Calculated properties

| crystal | symmetry | system | functional | result | experimental value |
|---|---|---|---|---|---|
| TiVMnCo | P4mm | - | PBE | unit-cell edge length a 2.930 Å; c lattice constant 5.834 Å; density 7.051 g/cm3; average distance from each atom to its closest neighbor 2.510 Å; min. internuclear distance 2.468 Å | - |
| ordered Ga$_{0.5}$Al$_{0.5}$Sb | R3m | - | PBEsol | unit-cell edge length a 4.343 Å; c lattice constant 21.27 Å; density 4.877 g/cm3; average distance from each atom to its closest neighbor 2.655 Å; min. internuclear distance 2.650 Å | - |
| TiNbRu$_{2}$ | Fm$\bar{3}$m | - | PBE | unit-cell edge length a 6.260 Å | - |
| NaSbO$_{2}$ (sodium antimonite) | C2/c | - | r2SCAN | unit-cell edge length a 7.512 Å; b-axis lattice constant 7.527 Å; c lattice constant 5.543 Å | - |
| ordered Al$_{0.5}$Ga$_{0.5}$P | P$\bar{4}$m2 | substitutional C on the P site, 1 in every 16 substituted | PBE | unit-cell edge length a 3.852 Å; c lattice constant 5.445 Å; average nearest-neighbor distance at the 4-coordinate dopant site 2.021 Å; ΔV/V (per-atom volumes) -3.201 % | - |
| Ti$_{2}$WGe$_{6}$ | C222 | - | r2SCAN | unit-cell edge length a 4.891 Å; b-axis lattice constant 8.477 Å; c lattice constant 6.706 Å; density 8.545 g/cm3; average distance from each atom to its closest neighbor 2.633 Å; avg. distance from Ge to its 10 NNs 2.752 Å | - |
| AlInO3 | R3c | Sn substituting for In, 1 in 8 | PBEsol | unit-cell edge length a 5.158 Å; c lattice constant 13.33 Å; average nearest-neighbor distance at the 6-coordinate dopant site 2.189 Å; ΔV/V (per-atom volumes) 0.670 % | - |
| double perovskite strontium magnesium tungstate | I4/m | - | LDA | unit-cell edge length a 5.497 Å; c lattice constant 7.902 Å | a = 5.588, c = 7.949 Å (295 K, X-ray diffraction) |
| ordered In$_{0.5}$Ga$_{0.5}$As$_{0.25}$Sb$_{0.75}$ | R3m | - | r2SCAN | unit-cell edge length a 4.411 Å; c lattice constant 43.42 Å | - |
| LaYTa$_{2}$O$_{8}$ | C2 | substitutional Nb on the Ta site (site 2 of 2), 1 in every 8 substituted | PBEsol | unit-cell edge length a 7.064 Å; b-axis lattice constant 11.13 Å; c lattice constant 5.089 Å; average nearest-neighbor distance at the 4-coordinate dopant site 1.896 Å; ΔV/V (per-atom volumes) 0.039 % | - |
| ordered In$_{0.5}$Al$_{0.5}$P$_{0.5}$As$_{0.5}$ | Pmm2 | - | PBE | unit-cell edge length a 4.107 Å; b-axis lattice constant 4.137 Å; c lattice constant 5.846 Å | - |
| CoAg$_{3}$Al$_{6}$ | P3m1 | substitutional Ge on the Al site (next to 1 Co), 1 in every 18 substituted | PBE | unit-cell edge length a 4.314 Å; c lattice constant 10.52 Å; average distance from the impurity site to its closest neighbour 2.360 Å; ΔV/V (per-atom volumes) 0.837 % | - |
| tetragonal tin monoxide | - | with +0.5% equibiaxial strain applied parallel to (001) | PBE+D3(BJ) | unit-cell edge length a 3.856 Å; c lattice constant 4.742 Å | unstrained SnO (romarchite, P4/nmm): a = 3.79, c = 4.83 Å |
| MoSiC2 | P3m1 | P substituting for C (site 6 of 6), 16.7% P | PBEsol | unit-cell edge length a 3.125 Å; c lattice constant 17.49 Å; average nearest-neighbor distance at the 4-coordinate dopant site 2.247 Å; ΔV/V (per-atom volumes) 7.201 % | - |
| ordered In$_{0.25}$Ga$_{0.75}$Te$_{0.5}$Se$_{0.5}$ | P3m1 | substitutional Si on the Ga site (next to 1 Ga and 3 Te), dopant: Si, 16.7% | PBE+D3(BJ) | unit-cell edge length a 3.992 Å; c lattice constant 16.30 Å; average nearest-neighbor distance at the 4-coordinate dopant site 2.610 Å; ΔV/V (per-atom volumes) -0.660 % | - |
| layered hexagonal aluminum nitride | - | - | PBEsol | unit-cell edge length a 3.301 Å; c lattice constant 4.140 Å | - |
| ordered Hf$_{0.25}$Ti$_{0.75}$O$_{2}$ | P2/m | substitutional F on the O site (site 2 of 4), dopant: F, 6.25% | PBE | unit-cell edge length a 4.711 Å; b-axis lattice constant 3.070 Å; c lattice constant 9.401 Å; average nearest-neighbor distance at the 3-coordinate dopant site 2.158 Å; ΔV/V (per-atom volumes) 1.704 % | - |
| HfNbCN | R3m | Bi substituting for Nb, 1 in 7 | PBEsol | unit-cell edge length a 3.206 Å; c lattice constant 15.69 Å; average nearest-neighbor distance at the 6-coordinate dopant site 2.378 Å; ΔV/V (per-atom volumes) 3.499 % | - |
| ordered Pt$_{2}$Ge$_{0.25}$Si$_{0.75}$ | P2/m | - | PBEsol | unit-cell edge length a 4.102 Å; b-axis lattice constant 5.572 Å; c lattice constant 8.202 Å | - |
| VCoNiSi3 | R3m | - | PBEsol | unit-cell edge length a 3.779 Å; c lattice constant 18.76 Å; density 5.429 g/cm3; average distance from each atom to its closest neighbor 2.311 Å; min. internuclear distance 2.296 Å | - |
| Tl3ClBr2 | P-6m2 | - | PBEsol | unit-cell edge length a 4.424 Å; c lattice constant 11.98 Å | - |
| Co$_{2}$Pd | P$\bar{3}$m1 | substitutional Zn on the Co site, dopant: Zn, 5.56% | PBE | unit-cell edge length a 2.638 Å; c lattice constant 6.312 Å; average nearest-neighbor distance at the 12-coordinate dopant site 2.646 Å; ΔV/V (per-atom volumes) 0.852 % | - |
| BaSnO3 | I4/mcm | - | PBE | unit-cell edge length a 5.905 Å; c lattice constant 8.351 Å; density 6.934 g/cm3; average distance from each atom to its closest neighbor 2.260 Å; avg. distance from Ba to its 8 NNs 2.951 Å | BaSnO3 (perovskite type, Pm-3m): density 7.232 g/cm³ (X-ray cell volume) |
| body-centered tetragonal lithium boron nitride | - | - | PBEsol | unit-cell edge length a 6.568 Å; c lattice constant 10.20 Å | a = 6.6, c = 10.35 Å (powder XRD) |